Simulation summary

GW (G0W0@HSE06) run on Ga2Si2O7 [P2_1/c, #14] finished: calculated largest spacing between adjacent energy levels near the Fermi level = 7.220 eV, calculated electronic gap between occupied and empty levels = 7.220 eV
r2SCAN run on MgGeP2 [I-42d] finished: calculated largest spacing between adjacent energy levels near the Fermi level = 1.726 eV, calculated electronic gap between occupied and empty levels = 1.726 eV; vs experiment: MgGeP2 (sphalerite, F-43m): band gap 2.0 eV
HISS run on GeAs2Te4 [R-3m, #166], manganese on the germanium site, 1 in 4 finished: calculated largest spacing between adjacent energy levels near the Fermi level = 0.751 eV, calculated electronic gap between occupied and empty levels = 0.751 eV, total spin magnetic moment of the cell = 5 Bohr magnetons, largest single-site spin moment (m_max) = 4.617 Bohr magnetons
DD-PBE0 run on ordered W0.5Mo0.5S0.5Se1.5 [Pmm2, #25], chlorine on the sulfur site, 1 in 8 finished: calculated largest spacing between adjacent energy levels near the Fermi level = 0.512 eV, total spin magnetic moment of the cell = 1 Bohr magnetons, largest single-site spin moment (m_max) = 0.433 Bohr magnetons
HSE06 run on Bi2Se2Te, sulfur on the selenium site (6-fold site) in a sheet, 1 in 14 finished: calculated largest spacing between adjacent energy levels near the Fermi level = 1.479 eV, calculated electronic gap between occupied and empty levels = 1.479 eV
r2SCAN run on indium orthovanadate-I, niobium on the indium site (site 1 of 2), 12.5% Nb (remark: doubtful) finished: calculated largest spacing between adjacent energy levels near the Fermi level = 2.461 eV
LDA run on BiSAt [P2_1/m, #11], bromine on the astatine site, 1 in 8 finished: calculated largest spacing between adjacent energy levels near the Fermi level = 1.169 eV, calculated electronic gap between occupied and empty levels = 1.169 eV
HSE06 run on ordered Ga0.5Al0.5Sb [P-4m2, #115], neutral antimony on the gallium site (site 2 of 2), 48-atom cell finished: calculated largest spacing between adjacent energy levels near the Fermi level = 0.244 eV, calculated electronic gap between occupied and empty levels = 0.000 eV
B3PW91 run on alpha-trisilicon tetranitride finished: calculated largest spacing between adjacent energy levels near the Fermi level = 6.529 eV, calculated electronic gap between occupied and empty levels = 6.529 eV; vs experiment: optical gap 5.6 eV (powder, diffuse reflectance edge)
PBEsol run on ceria (ceric oxide), germanium on the oxygen site, 12.5% Ge finished: calculated largest spacing between adjacent energy levels near the Fermi level = 1.669 eV, calculated electronic gap between occupied and empty levels = 0.323 eV; vs experiment: undoped CeO2 (Fm-3m): band gap 3.19 eV
TASK run on dilanthanum triselenide (La2Se3) [P2_1/m, #11], tellurium on the selenium site (4-fold site), 1 in 24 finished: calculated largest spacing between adjacent energy levels near the Fermi level = 1.575 eV, calculated electronic gap between occupied and empty levels = 1.575 eV; vs experiment: undoped La2Se3 (I-43d): band gap 2.3 eV
LDA+U run on Ruddlesden-Popper distrontium titanate [I4/mmm, #139], potassium on the strontium site, 1 in 10 (remark: doubtful: the moment doesn't fit the electron count, so bands are partly filled on this k-mesh) finished: calculated largest spacing between adjacent energy levels near the Fermi level = 2.298 eV, calculated electronic gap between occupied and empty levels = 0.000 eV; vs experiment: undoped Sr2TiO4 (I4/mmm): band gap 3.52 eV (powder, 295 K, diffuse reflectance)
evGW@r²SCAN run on polar orthorhombic hafnium(IV) oxide [Pca2_1, #29], silicon on the oxygen site (3-fold site), 1 in 16 finished: calculated largest spacing between adjacent energy levels near the Fermi level = 3.288 eV, calculated electronic gap between occupied and empty levels = 3.288 eV; vs experiment: undoped HfO2 (phase not stated): band gap 5.55 eV
HSE06 run on Al6Ge5 [R-3c, #167], tin on the aluminum site, 1 in 24 finished: calculated largest spacing between adjacent energy levels near the Fermi level = 0.610 eV, calculated electronic gap between occupied and empty levels = 0.000 eV
PBEsol run on Sn2Nb2O7 [C2/m, #12] finished: calculated largest spacing between adjacent energy levels near the Fermi level = 1.468 eV, calculated electronic gap between occupied and empty levels = 1.468 eV; vs experiment: Sn2Nb2O7 (pyrochlore, Fd-3m): band gap 2.4 eV
HSE06 run on BaO8Cl2 [Fddd], neutral O interstitial, 44-atom cell finished: calculated largest spacing between adjacent energy levels near the Fermi level = 6.503 eV, calculated electronic gap between occupied and empty levels = 6.503 eV
optB86b-vdW run on chalcopyrite zinc silicon diarsenide [I-42d, #122], niobium on the zinc site, 1 in 10 (remark: doubtful) finished: calculated largest spacing between adjacent energy levels near the Fermi level = 0.533 eV; vs experiment: undoped ZnSiAs2 (chalcopyrite, I-42d): band gap 1.7 eV (300 K, direct)
HISS run on Nb2Mo3S7Se3, sheet finished: calculated largest spacing between adjacent energy levels near the Fermi level = 1.314 eV, calculated electronic gap between occupied and empty levels = 0.649 eV
PBEsol run on K4H3F [Pm-3m, #221], neutral fluorine-site vacancy, 32-atom cell finished: calculated largest spacing between adjacent energy levels near the Fermi level = 2.318 eV, calculated electronic gap between occupied and empty levels = 0.683 eV
DD-RSH-CAM run on cubic monocalcium silicate perovskite [Pm-3m, #221], strontium on the calcium site, 12.5% Sr finished: calculated largest spacing between adjacent energy levels near the Fermi level = 7.492 eV, calculated electronic gap between occupied and empty levels = 7.492 eV
r2SCAN run on RbCa2Cl5 [Immm], neutral Cu interstitial, 32-atom cell finished: calculated largest spacing between adjacent energy levels near the Fermi level = 2.631 eV, calculated electronic gap between occupied and empty levels = 0.403 eV
r²SCAN0 run on ordered Hg0.5Zn0.5Se [Pmn2_1, #31] finished: calculated largest spacing between adjacent energy levels near the Fermi level = 1.739 eV, calculated electronic gap between occupied and empty levels = 1.739 eV
PBE0 run on tetragonal H6PNO4, silicon on the nitrogen site, 1 in 4 (remark: doubtful: the run may have ended in a false, metastable or unconverged electronic or spin state) finished: calculated largest spacing between adjacent energy levels near the Fermi level = 6.180 eV, calculated electronic gap between occupied and empty levels = 0.000 eV; vs experiment: undoped H6PNO4 (I-42d): optical gap 6.8 eV (approximate one-photon absorption edge)
HSE12 run on enargite-type copper(I) tetrathiophosphate finished: calculated largest spacing between adjacent energy levels near the Fermi level = 2.922 eV, calculated electronic gap between occupied and empty levels = 2.922 eV
HSE06 run on wolframite-type scandium orthotantalate, lutetium on the tantalum site, 12.5% Lu finished: calculated largest spacing between adjacent energy levels near the Fermi level = 3.810 eV, calculated electronic gap between occupied and empty levels = 1.593 eV, total spin magnetic moment of the cell = 2 Bohr magnetons, largest single-site spin moment (m_max) = 0.777 Bohr magnetons
LDA run on InAl5As6 [P1, #1] finished: calculated largest spacing between adjacent energy levels near the Fermi level = 1.357 eV, calculated electronic gap between occupied and empty levels = 1.357 eV
HSE06 run on Y2MnSnO6 [R3], Pb substituting for Y (site 2 of 2), 1 in 8 finished: calculated largest spacing between adjacent energy levels near the Fermi level = 2.705 eV, calculated electronic gap between occupied and empty levels = 0.000 eV, total spin magnetic moment of the cell = 19 Bohr magnetons, largest single-site spin moment (m_max) = 4.557 Bohr magnetons
HSE06 run on Mg3CdZn2S6 [Cm, #8], bismuth on the magnesium site (site 1 of 3), 1 in 9 (remark: doubtful) finished: calculated largest spacing between adjacent energy levels near the Fermi level = 1.299 eV
B3LYP run on Ca2GeS4 [Ama2, #40], tin on the germanium site, 1 in 4 finished: calculated largest spacing between adjacent energy levels near the Fermi level = 4.073 eV, calculated electronic gap between occupied and empty levels = 4.073 eV
HSE06 run on ordered Cd0.125Hg0.375Zn0.5Te [Pmm2, #25], neutral tellurium-site vacancy (next to 4 Zn), 32-atom cell finished: calculated largest spacing between adjacent energy levels near the Fermi level = 1.368 eV, calculated electronic gap between occupied and empty levels = 1.368 eV
HISS run on Cs2RbFeF6 [Fm-3m, #225], neutral lithium in an interstitial position, 30-atom cell finished: calculated largest spacing between adjacent energy levels near the Fermi level = 1.721 eV, calculated electronic gap between occupied and empty levels = 1.090 eV, total spin magnetic moment of the cell = 14 Bohr magnetons, largest single-site spin moment (m_max) = 4.317 Bohr magnetons
DD-r²SCANH run on melilite-type Sr2ZnGe2OS6, nitrogen on the sulfur site (next to 1 Ge), 1 in 12 finished: calculated largest spacing between adjacent energy levels near the Fermi level = 3.300 eV, calculated electronic gap between occupied and empty levels = 3.300 eV, total spin magnetic moment of the cell = 1 Bohr magnetons, largest single-site spin moment (m_max) = 0.584 Bohr magnetons; vs experiment: undoped Sr2ZnGe2OS6 (tetragonal, P-421m): band gap 3.0 eV